First-principles data

the CdZnS<sub>2</sub> (11-20) surface (P3m1, #156) (3.9 Å film) was studied in PET-OMAD-S (machine-learned potential), where its γ<sub>surf</sub> equals 0.3 J m-2.
Within revTPSS, a sheet of Ga4Se3S (Cm) (1 layer) is found to have a calculated direct gap E<sub>g</sub>,dir of 2.369 eV.
Within RPBE, MoSeTe (P-3m1, #164) is found to have a CBM effective mass of 0.55 m0.
the Al<sub>4</sub>P<sub>3</sub>Sb (11-20) surface (R3m, #160) (6.0 Å film) was studied in GGA-PBEsol, where its work function Φ equals 5.2 eV.
Within GGA-PBEsol, the (110) surface of bcc Fe (Im-3m) (22.0 Å film) is found to have a net magnetic moment μ of 2.3 μB/atom.
NbCu (P6<sub>3</sub>/mmc, #194) was studied in GGA-PBEsol (remark: doubtful), where its electronic density of states near the Fermi level (within about 0.2 eV) equals 0.604 states/eV per atom and its Fermi-surface average of v<sub>F</sub> equals 2.841 10⁵ m/s.
Within HSE06@PBE, a sheet of Ge2SSe (P21/m) (2 layers) is found to have a calculated energy gap of 1.6 eV. Experiment gives bulk Ge2SSe (alloy, Pnma) a band gap of 1.28 eV (optical absorption).
Within HSE, Ga substituting for Sc in ScGeBiTe4 (R3m) (1 in 4) is found to have a calculated largest energy gap near the Fermi level of 0.656 eV and a calculated highest occupied to lowest unoccupied eigenvalue gap of 0.656 eV.